Simulation summary

Q: What does PBE+D3(BJ) give for TiPtS4 (P3m1)?
A: The ΔHf is -0.91 eV/atom.

Task: estimate the MACE-MPA-0 (machine-learned potential) result for Y3ScO6 (yttrium scandium oxide) (R3).
Answer: ΔHf -3.60 eV/atom

Q: What does PW91 give for a freestanding sheet of germanium monoselenide?
A: The E_vac − E_CBM is 3.49 eV.

Task: estimate the DFT-r2SCAN result for hafnium disulphide (P2_1/c).
Answer: volume 20.2 Å3/atom

Q: What does rSCAN give for InGa2AlO6 (indium gallium aluminum oxide) (R3) (remark: doubtful: it includes the strain energy of another functional's geometry)?
A: The ΔHf is -2.28 eV/atom.

Task: estimate the DFT-PBE result for KLaZr2O6 (potassium lanthanum zirconium oxide) (Amm2).
Answer: volume 14.5 Å3/atom

When unstrained Fe0.25Co0.25Ni0.25Pt0.25 (alloy, Fm-3m) is measured, the saturation moment per atom is 1.456 μB (50 K, isothermal magnetization curve).
Task: estimate the DFT-PBE result for FeCoPtNi (Pmmm) (+1.6% uniaxial strain along [001]).
Answer: magnetic moment 1.38 μB/atom

In the lab, Si3N4 (P31c) shows a = 7.748 Å (α, X-ray diffraction) and a density of 3.18 g/cm³ (α, ceramic, sintered).
Q: What does DFT (LDA) give for alpha-silicon nitride?
A: The lattice constant a is 7.724 Å, the c is 5.599 Å, the density ρ is 3.221 g cm⁻³, the average nearest-neighbor distance is 1.721 Å and the d_min(Si–any atom) is 1.715 Å.

Q: What does LAK give for HfMoO5 (hafnium molybdenum oxide) (I4mm)?
A: The computed bandgap energy is 1.42 eV.

Q: What does DFT-PBEsol give for the Er-Hg-Sn compound ErHgSn (F-43m)?
A: The electronic DOS in a window of about ±0.2 eV centered on the Fermi energy is 2.929 states/eV per atom, the mean magnitude of the group velocity on the Fermi surface is 0.707 10⁵ m/s, the spin polarization near the Fermi level is -89.46 % and the highest spin moment of any atom is 2.334 μ_B.

Q: What does GLLB-SC give for Ge2TeSe (Pmc2_1)?
A: The electron effective mass m* is 0.22 m₀.

Task: estimate the DFT-r2SCAN result for NaZnSb (P4/nmm).
Answer: electronic DOS in a window of about ±0.2 eV centered on the Fermi energy 0.068 states/eV per atom